Simulation summary

compound; symmetry; observed; functional; volume [Å3/atom]
beta-PbO2; -; volume = 13.87 Å³/atom (diffraction); r2SCAN meta-GGA; 14.2
Sc4ZrN4; I4/m; -; r2SCAN meta-GGA; 12.9
Sc5Pd4Au; P4/mmm; -; r2SCAN meta-GGA; 18.2
Sc3NiCu2; Cmmm; -; r2SCAN meta-GGA; 16.5
ordered Ga0.25Al0.75As0.25Sb0.75; P3m1; -; MACE-MPA-0 (machine-learned potential); 28.5
CaIn2Ge2; P-3m1; -; r2SCAN meta-GGA; 25.1
Lu3Sc3Al2N; Fmm2; -; DFT (PBEsol); 20.2
MnPt4Co4; I4/mmm; -; DFT (PBEsol); 12.9
CsInBr3; Fm-3m; -; HSE06 hybrid DFT; 39.4
ScAlInGaO6; R3; -; SevenNet-0 (machine-learned potential); 10.9
Hf3Zr2WSi6C12; P31m; -; SCAN+rVV10; 12.8
ordered Cd0.8Hg0.2Se0.2Te0.8; Imm2; -; DFT (PBEsol); 33.0